Crystal & Space group & Case & experiment & Functional & Remark & Result \\
\hline
rhombohedral Sb & No. 166 & -2% biaxial strain in the (0001) plane & unstrained Sb (A7 (Sb-I), R-3m): highest zone-centre phonon = 149.8 cm⁻¹ (300 K, Raman spectroscopy) & LDA & without LO-TO splitting & highest zone-center phonon 146 cm-1 \\
C15 KBi2 & - & +1.2% biaxial strain in the (001) plane & - & r²SCAN & doubtful: the k-mesh, or the interpolation on it, may be too coarse & energy relative to the unstrained cell -0.647 meV/atom; mean in-plane stress, positive in tension 0.012 GPa \\
SrFeSO2 & No. 123 & - & - & LDA & - & density of states within about 0.2 eV of the Fermi level 0.384 states/eV per atom; spin polarisation near the Fermi level -45.89 %; largest spin moment on one atom 2.634 μB \\
Mn2PBr & No. 160 & at 2 GPa & - & PBE & not the ground state & magnetic moment 1.8 μB/atom \\
Pt3Ni6Cu3C5 & No. 189 & - & - & PBE & - & volume 10 Å³/atom \\
ordered Hf0.75Zr0.25O2 & No. 2 & - & - & r²SCAN & - & energy relative to the I-42m order -0.138 meV/atom \\
In2GaAlO6 & No. 8 & - & - & SevenNet-l3i5+D3(BJ) (machine-learned potential) & - & bulk modulus 162 GPa \\
Hg6Si2O7 & C2/m & +0.5% uniaxial strain along [010] & - & PBEsol & - & hole mass (harmonic mean over directions) 0.731 m_e \\
TiHf3Se2Te6 & No. 156 & - & - & LDA & doubtful: it includes the strain energy of another functional's geometry & formation energy -0.7 eV/atom \\
VNi3Te8 & - & sheet, +0.75% biaxial strain in its plane & - & LDA & - & magnetic moment 0.1 μB/atom \\
CdSnSSe & P4/mmm & on the lattice of PbSnSSe & - & PBE & - & lowest optical phonon at the zone centre (negative if imaginary) -123.7 cm⁻¹ \\
CuScHfTiO6 & No. 146 & - & - & SevenNet-l3i5 (machine-learned potential) & - & elastic constant C44 40.60 GPa; Poisson's ratio (Hill average) 0.339; longitudinal speed of sound in a polycrystal 5.828 km/s; transverse speed of sound in a polycrystal 2.878 km/s; elastic Debye temperature 423.0 K \\
ZrVN2 & No. 123 & - & - & PBE & not the ground state & volume 11 Å³/atom \\
Hf2CS MAX phase & - & - & - & r²SCAN & - & formation energy -1.5 eV/atom \\
RbW2O6 & No. 225 & - & - & PBEsol & - & formation energy -2.2 eV/atom \\
ScZnAlC2 & No. 115 & at 1.5 GPa & - & revTPSS & - & theoretical band gap 0.5 eV \\
RbK5I6 & No. 12 & - & - & PBEsol & - & volume 44 Å³/atom \\
HfTi3C2N2 & Pmm2 & +1.5% uniaxial strain along [010] & - & PBEsol & - & longest distance from C to its first shell of neighbours 2.202 Å; mean transverse strain -0.259 % \\
ordered Si0.5Ge0.5 & No. 194 & - & - & PBEsol & - & density of states within about 0.2 eV of the Fermi level 0.367 states/eV per atom; shear modulus (Hill average) 28.41 GPa; Young's modulus (Hill average) 76.38 GPa; energy relative to the Imm2 structure 259.1 meV/atom \\
Mg3S2Te & No. 156 & - & - & HSE06 & - & theoretical smallest direct gap 2.115 eV \\
SrHfO3 & No. 63 & - & - & PBE & - & energy relative to the I4/mcm structure -1.62 meV/atom \\
CrMnTe2 & No. 123 & - & - & WC & - & density of states within about 0.2 eV of the Fermi level 0.506 states/eV per atom; mean Fermi velocity 5.677 10⁵ m/s; spin polarisation near the Fermi level 24.85 %; largest spin moment on one atom 4.181 μB \\
tausonite (SrTiO3) & - & +1% uniaxial strain along [001] & - & PBE & doubtful & lowest optical phonon at the zone centre (negative if imaginary) -170.0 cm⁻¹ \\
Y6AlC2Pb & P4/mmm & - & - & revPBE & - & density of states at the Fermi level 0.307 states/eV per atom \\